Computed values

Within DFT-r2SCAN, trirutile ZnTa₂O₆ (+1% equibiaxial strain in (100)) is found to have an average volume per atom of 11.6 Å^3/atom. When unstrained ZnTa2O6 (Pbcn) is measured, the volume is 11.32 Å³/atom (diffraction).
Within DFT-PBEsol, ordered Sn₀.₅Ge₀.₂₅Si₀.₂₅ [R3̄m, No. 166] (-1.2% equibiaxial strain in (112̄0)) is found to have an average volume per atom of 27.4 Å^3/atom.
ordered HfS₁.₅Te₀.₅ [P3m1, No. 156] was studied in DFT (LDA), where its average volume per atom equals 22.8 Å^3/atom.
Within DFT-r2SCAN, SrCaMg₂Cu₄ [P4/mmm, No. 123] (uniaxially strained by +1% along [100]) is found to have an average volume per atom of 19.8 Å^3/atom.